Calculated properties

CsCl-type ruthenium monosilicide [Pm-3m, no. 221]
functional: r2SCAN+SOC
mean atomic volume: 12.4 Å³ per atom

Rb5PCl2 [P4/mmm, no. 123]
functional: DFT (PBEsol)
mass per unit volume: 1.990 g/cc
average distance from each atom to its closest neighbor: 3.205 angstrom
length of lattice vector a: 5.904 angstrom
unit-cell parameter c: 12.67 angstrom
average distance from the Cl site to its 5 nearest neighbors: 3.142 angstrom

CuNiTi2O6 [R3, no. 146]
functional: PET-OMat-S (machine-learned potential)
remark: without LO-TO splitting
maximum zone-center phonon frequency (no LO-TO splitting): 651 cm⁻¹

TiSn2S6, 2D sheet, under an in-plane biaxial strain of +2.25%
functional: DFT (PBEsol)
theoretical bandgap: 0.61 eV

Li5SbO5 [C2/m], -3% uniaxial strain along [001]
functional: DFT (PBEsol)
length of lattice vector a: 9.683 angstrom
b: 4.040 angstrom
unit-cell parameter c: 5.631 angstrom
mass per unit volume: 3.746 g/cc
average distance from each atom to its closest neighbor: 1.949 angstrom
shortest Li nearest-neighbour distance: 1.913 angstrom
measured: Li5SbO5 (C2/m): a = 9.724, b = 3.984, c = 5.792 Å (powder neutron diffraction, on the paper's own axes)

tetragonal lithium indium oxide, at 20 gigapascals
functional: PBEsol+D3(BJ)
theoretical lowest direct bandgap: 2.963 eV

Au3In2 [P-3m1, no. 164], +1.2% (0001) biaxial strain
functional: DFT (PBE)
mean atomic volume: 22.4 Å³ per atom

Mg3Pd3As4 [P-43m, no. 215]
functional: DFT (PBEsol)
formation energy from the elements: -0.30 eV/atom